With r²SCAN, we obtain for CoNiHf3Si4 in #8 a mean distance from the Ni site to its 3 nearest neighbours of 2.239 Å.

With optB88-vdW, we obtain for CaIrAlSn in #36 (pressure: 2 GPa) a density of states within about 0.2 eV of the Fermi level of 0.455 states/eV per atom.

Calculations on Sc2GeO5 in #15 (under uniaxial strain of +1% in the [010] direction) with PET-OMat-S (machine-learned potential) yield a volume of 13.1 Å³/atom. Experiment gives unstrained Sc2GeO5 (C2/c) a volume of 12.69 Å³/atom (diffraction).

Calculations on NiAuIn4 in #123 with PBEsol yield a volume of 21.1 Å³/atom.

With r²SCAN, we obtain for GeSi4C5 in #156 a hole mass (harmonic mean over directions) of 0.547 m_e, a shear modulus (Hill average) of 192.7 GPa, a Young's modulus (Hill average) of 447.5 GPa, an elastic constant C11 of 508.7 GPa and an elastic constant C12 of 101.1 GPa.

Calculations on Rb4ZrTiP4 in #23 with PET-OMat-S (machine-learned potential) yield a bulk modulus of 21 GPa.

Calculations on C2H6O6 in P21/c with HSE06+D3(BJ) (remark: doubtful) yield a hole mass (harmonic mean over directions) of 1.655 m_e.

With MACE-MPA-0 (machine-learned potential), we obtain for Ba2AuO2I in #166 (remark: without LO-TO splitting) a highest zone-center phonon frequency of 536 cm-1.